Computed values

compound  space group  system  lab value  theory  remark  result
rhombohedral ScInO<sub>3</sub>  #155  under uniaxial strain of +0.5% in the [1-100] direction  -  vdW-DF-cx  -  calculated E<sub>gap</sub> 2.88 eV
vacancy-ordered double perovskite Cs<sub>2</sub>PbCl<sub>6</sub>  -  -  a = 10.415 Å (experimental value quoted from earlier work)  PBE  -  a-axis lattice constant 10.83 Å; mass per unit volume 3.587 g/cm^3; average nearest-neighbor distance 2.853 Å; minimum distance from Cl to its nearest neighbors 2.574 Å; longest Cl bond length in the first coordination shell 2.574 Å
hexagonal Ru<sub>7</sub>Si<sub>4</sub>  #187  -  -  rSCAN  -  calculated E<sub>gap</sub> 0.00 eV
NiWMo2  Cmm2  -1.6% uniaxial strain along [100]  -  PBEsol  -  longest Ni bond length in the first coordination shell 3.167 Å; mean ε<sub>trans</sub> 0.645 %
simple cubic Sn  -  -  Sn (I41/amd): volume = 27.06 Å³/atom (298 K, diffraction)  LAK  -  volume per atom 31.5 Å³/atom
2H-WSSe  -  +1.5% shear, axes [1-100] and [11-20]  WSSe (Janus 2H-type monolayer, P3m1): highest zone-centre phonon = 423 cm⁻¹ (monolayer, 10 K, Raman)  PBE+D3(BJ)  without LO-TO splitting  maximum zone-center phonon frequency (no LO-TO splitting) 416 cm-1
rhombohedral GaBP<sub>2</sub>  #160  +1.6% equibiaxial strain in (0001)  -  PET-OMat-S (machine-learned potential)  -  volume per atom 16.5 Å³/atom
tetragonal NbMnN  #109  +2% biaxial strain in (001), no Poisson relaxation  -  PBEsol  -  magnetization M 0.00 μB per atom
monoclinic GeSn<sub>2</sub>N<sub>4</sub>  #6  -  -  PET-OMat-S (machine-learned potential)  -  volume per atom 15.3 Å³/atom
trigonal GaAl<sub>3</sub>N<sub>4</sub>  #156  -  -  LDA  -  average electron effective mass 0.28 mₑ
rhombohedral ZrTaNb<sub>2</sub>N<sub>4</sub>  #166  -  -  PBEsol  -  volume per atom 10.8 Å³/atom
tetragonal MoFe<sub>2</sub>Al  #139  -  -  PBE  -  volume per atom 12.6 Å³/atom
BaSrTi2O6  Cm  -  BaSrTi2O6 (alloy, Pm-3m): smallest direct gap = 3.96 eV (film, optical transmittance)  SCAN  -  calculated direct gap E<sub>g</sub>,dir 3.033 eV
orthorhombic Al<sub>2</sub>B<sub>2</sub>N<sub>3</sub>P  #25  -  -  rev-vdW-DF2  -  calculated direct gap E<sub>g</sub>,dir 1.431 eV
orthorhombic CsSrBr<sub>3</sub>  #62  -  -  PBEsol  -  a-axis lattice constant 8.410 Å; cell parameter along the b axis 11.65 Å; cell parameter along the c axis 8.077 Å; mass per unit volume 3.862 g/cm^3; average nearest-neighbor distance 3.118 Å; minimum distance from Br to its nearest neighbors 2.992 Å
Al8P7As  Cm  -  -  MACE-MPA-0+D3(BJ) (machine-learned potential)  -  compression modulus 102 GPa